Computed values

SCAN+rVV10 predicts that rhombohedral BaPdZnGa (space group R3m) has a volume per atom of 23.9 Å^3/atom.
When Ga2O3 (C2/m) is measured, the volume is 10.44 Å³/atom (273 K, diffraction). DFT (PBEsol) predicts that monoclinic Ga2O3 has a volume per atom of 10.6 Å^3/atom.
Measurements on unstrained AgC2N3 (Pnma) find a volume of 14.53 Å³/atom (diffraction). PET-MAD-S 1.6 (machine-learned potential) gives orthorhombic AgC2N3 (space group Pnma) (under uniaxial strain of -2% in the [001] direction) a volume per atom of 14.5 Å^3/atom.
HSE06 hybrid DFT gives orthorhombic PdSbAs (space group Pmn21) a volume per atom of 21.0 Å^3/atom.
DFT (PBEsol) predicts that tetragonal Fe4HfSi3 (space group P4/mmm) ((001) plane strained biaxially by -2%) has a volume per atom of 11.1 Å^3/atom.
r2SCAN+SOC gives Sn3C2Ge (space group Cm) a volume per atom of 19.6 Å^3/atom.
MACE-MPA-0 (machine-learned potential) predicts that tetragonal BaCdIn3 (space group I-4m2) has a volume per atom of 30.3 Å^3/atom.
r2SCAN+SOC gives orthorhombic SnGe2Pb2 (space group Imm2) a volume per atom of 32.5 Å^3/atom.